First-principles data

Compound  Space group  Case  Functional  Remark  Result  expt.
ordered LaW$_2$Si$_{1.5}$Ge$_{0.5}$C  I4mm  -  DFT (PBEsol)  -  atomic volume 16.2 A^3/atom  -
HfV$_2$Ga$_4$  I4/mmm  -  DFT-LDA  -  DOS within ~0.2 eV of E$_F$ 0.341 states/eV per atom  -
BaLa2ZnTe5  I4/mcm  -  DFT (PBEsol)  -  elastic stiffness c44 17.54 GPa; Poisson's ratio ν$_H$ in the Hill approximation 0.302; longitudinal wave speed c$_L$ in a polycrystal 3.234 km/s; polycrystalline shear wave velocity 1.723 km/s; Debye temperature (elastic) 180.9 K  -
Ba3Hf2O7  I4/mmm  -  revPBE0  -  theoretical minimum direct energy gap 6.063 eV  -
Ba$_4$Tl$_3$InP$_4$  Cm  -  PET-OMat-S (machine-learned potential)  without LO-TO splitting  highest-frequency Γ mode without LO–TO splitting 231 1/cm  -
ordered Ba$_2$Si$_{0.5}$Ge$_{0.5}$S$_2$Se$_2$  Pm  -  r2SCAN meta-GGA  -  atomic volume 29.4 A^3/atom  -
chalcopyrite CuAlS$_2$  -  -  r2SCAN meta-GGA  -  atomic volume 18.4 A^3/atom  volume 18.38 Å³/atom (diffraction)
NbP$_4$  C2/c  -  DFT (PBEsol)  -  ⟨d⟩ from the Nb site to its 6 NNs 2.490 Å  -
Ba$_3$Y  Fm$\bar{3}$m  -  WC  -  DOS within ~0.2 eV of E$_F$ 1.331 states/eV per atom; average Fermi velocity 2.527 10⁵ m/s  -
AuAlSe$_2$  P4$_2$/m  -  PET-MAD-S 1.6 (machine-learned potential)  -  minimum optical phonon frequency ω$_{min}$ at the Γ point (imaginary modes negative) 43.98 1/cm; lattice thermal conductivity (κ$_{xx}$ + κ$_{yy}$ + κ$_{zz}$)/3 at 300 K 1.779 W/mK; lattice contribution to the thermal conductivity normal to the c axis at 300 K 0.842 W/mK; lattice contribution to the c-axis thermal conductivity at 300 K 3.653 W/mK; isotopically pure lattice thermal conductivity κ$_{pure}$ at 300 K, averaged over x, y and z 1.794 W/mK  -
Ga$_5$N$_4$Sb  Cm  -  DFT (PBEsol)  -  atomic volume 13.8 A^3/atom  -
GeSi5N8  F-43m  -0.8% uniaxial strain along [111]  GAM  -  E$_{strained}$ − E$_{unstrained}$ 1.298 meV/atom; uniaxial stress σ (positive in tension) -5.412 GPa  -
TiMoS$_4$  R3m  -  r²SCAN+D3(BJ)  -  ΔH$_f$ -1.23 eV atom⁻¹  -
TaRu$_5$Si$_4$  P4/mmm  -  optB88-vdW  -  DOS within ~0.2 eV of E$_F$ 0.398 states/eV per atom  -
Ca$_3$PBrI$_2$  Pm  -  rMGGAC  -  direction-averaged hole mass m$_h$ (harmonic mean) 1.555 m0  -
ordered BeBr$_{1.5}$I$_{0.5}$  Cm  -  TASK  doubtful  direction-averaged hole mass m$_h$ (harmonic mean) 4.629 m0  -
Cd3PbTe4  Pmm2  -  DFT (PBEsol)  -  atomic volume 37.0 A^3/atom  -
Cr$_3$MoRu$_2$  R$\bar{3}$m  -  r2SCAN meta-GGA  -  DOS within ~0.4 eV of E$_F$ 0.763 states/eV per atom; highest Γ-point phonon frequency of the simulation cell 415.1 1/cm; ΔH$_{mix}$ relative to Cr$_2$Ru (Fd$\bar{3}$m) and Mo$_2$Ru (Fd$\bar{3}$m) 24.88 meV/atom  -
NbV3CN3  P3m1  -  DFT (PBEsol)  -  elastic stiffness c44 209.4 GPa; Poisson's ratio ν$_H$ in the Hill approximation 0.233; longitudinal wave speed c$_L$ in a polycrystal 9.514 km/s; polycrystalline shear wave velocity 5.612 km/s; Debye temperature (elastic) 886.5 K  -
Cs4BiSb3N4  Cm  -  r2SCAN meta-GGA  -  average distance between Bi and its 3 nearest neighbours 3.088 Å; average distance between Sb and its 3 nearest neighbours 3.031 Å  -
Al$_3$NPAs  Imm2  uniaxial strain ε = +1% along [010]  DFT (PBEsol)  -  minimum optical phonon frequency ω$_{min}$ at the Γ point (imaginary modes negative) 96.89 1/cm; lattice thermal conductivity (κ$_{xx}$ + κ$_{yy}$ + κ$_{zz}$)/3 at 300 K 19.10 W/mK; isotopically pure lattice thermal conductivity κ$_{pure}$ at 300 K, averaged over x, y and z 19.10 W/mK  -
alpha-V$_2$O$_5$  Pmmn  -  HSE06+D3(BJ)  without LO-TO splitting  highest-frequency Γ mode without LO–TO splitting 1114 1/cm  highest zone-centre phonon 996 cm⁻¹ (layered V2O5 (PDF 41-1426), powder, operando Raman spectroscopy)
Sc$_2$NS  R3m  -  r²SCAN+SOC  -  atomic volume 14.4 A^3/atom  -
NbRhCu$_4$  F$\bar{4}$3m  -  DFT (PBEsol)  -  ΔH$_f$ -0.13 eV atom⁻¹  -
Zn2Sn2As3Sb  C2  -1.6% biaxial strain in the (001) plane  HSE06 hybrid DFT  -  theoretical energy gap 0.53 eV  -
Sc6TaNbO2  Fm-3m  -  MS-PBEl  -  atomic volume 17.6 A^3/atom  -
MgCO$_3$  P321  uniaxial strain ε = -2% along [0001]  r2SCAN meta-GGA  -  mean lateral strain ε$_{lat}$ 0.358 %  -
Na$_2$LiTlI$_4$  Cmmm  (010) plane strained biaxially by +0.5%  SCAN  -  theoretical minimum direct energy gap 3.647 eV  -
Ba$_2$Al  I4/mmm  -  HSE06 hybrid DFT  -  Debye temperature (elastic) 154.3 K  -
Ba$_2$GaTaO$_6$  Fm$\bar{3}$m  -  DFT-LDA  -  theoretical energy gap 3.99 eV  -
InGa$_3$N$_3$As  Cm  (010) plane strained biaxially by +2%  r2SCAN meta-GGA  -  unit-cell edge length a 11.51 Å; b 3.420 Å; c 6.226 Å; calculated density 6.063 g/cm^3; mean nearest-neighbour distance 2.055 Å; shortest As–neighbor distance in the first coordination shell 2.354 Å  -
CaNi3In2  P6/mmm  -  PBEsol+DMFT  -  largest persistent d-electron local moment in the paramagnet 0.067 Bohr magnetons; largest instantaneous d-shell moment m$_{inst}$ 0.955 Bohr magnetons; ratio of the quasiparticle effective mass to the band mass 1.329  -